compound; symmetry; theory; polycrystalline shear modulus G [GPa]; polycrystalline Young's modulus E [GPa]; isotropic Poisson's ratio; elastic constant C11 [GPa]; elastic constant C12 [GPa]; elastic constant C13 [GPa]; experiment
zircon dysprosium orthovanadate; -; AM05; 52.0; 138; 0.331; 245; 47.9; 85.7; C11 242 GPa, C12 50 GPa (tetragonal I4_1/amd, 298 K, Brillouin scattering)
dimanganese silicate olivine; -; RPBE; 28.8; 72.2; 0.252; 115; 54.5; 5.1; shear modulus 53.1 GPa (single crystal, 295 K, Brillouin spectroscopy), Poisson's ratio 0.315 (300 K, isotropic aggregate average, from elastic constants)
zinc blende cadmium monosulfide; -; r²SCAN; 17.5; 47.9; 0.368; 72.8; 54.2; 54.2; "CdS (P63mc): Young's modulus 45 GPa; CdS (hexagonal, P63mc): shear modulus 15 GPa (293 K, polycrystal average from single-crystal data), Poisson's ratio 0.38 (293 K, polycrystal average from single-crystal data)"
thulium(III) phosphate; I41/amd, #141; r2SCANh; 77.5; 201; 0.300; 315; 34.8; 109; Young's modulus 162 GPa (polycrystal, 98% dense), Poisson's ratio 0.303 (polycrystal, 98% dense)
ferroelectric lithium metaniobate; R3c, #161; HSE06+D3; 75.4; 189; 0.257; 229; 71.1; 77.6; shear modulus 68 GPa, Young's modulus 170 GPa, Poisson's ratio 0.261 (trigonal, single crystal, 298 K, Hill average of single-crystal constants, adiabatic, ultrasonic pulse), C11 203 GPa (trigonal, 298 K), C12 53 GPa (single crystal, constant field), C13 74.9 GPa (single crystal, congruent composition)
AlB2-type chromium diboride; P6/mmm, #191; r2SCAN0; 217; 495; 0.142; 647; 87.7; 63.5; shear modulus 175 GPa (single crystal, 300 K, rectangular parallelepiped resonance), Young's modulus 540 GPa, Poisson's ratio 0.206 (single crystal, 300 K, rectangular parallelepiped resonance), C11 583.7 GPa (single crystal, 300 K, rectangular parallelepiped resonance), C12 117.3 GPa (single crystal, 300 K, rectangular parallelepiped resonance), C13 119.7 GPa (single crystal, 300 K, rectangular parallelepiped resonance)
α-PbAlO(BO3); -; revPBE; 41.3; 102; 0.237; 63.1; 27.4; 61.0; -
antigorite (Mg48Si34O85(OH)62); -; GGA-PBE; 36.3; 89.9; 0.239; 62.2; 11.0; 13.3; -
dioptase (CuSiO3·H2O); -; r2SCAN+D3; 43.8; 115; 0.310; 162; 76.1; 63.6; -
Re2C; P63/mmc, #194; PBE0; 305; 747; 0.225; 814; 252; 222; -
lillianite (Pb3Bi2S6); -; vdW-DF3-opt2; 18.4; 49.6; 0.347; 95.3; 42.0; 32.5; -
ZnSO4·7H2O; P212121; rev-vdW-DF2; 11.8; 31.1; 0.315; 40.8; 22.5; 22.2; -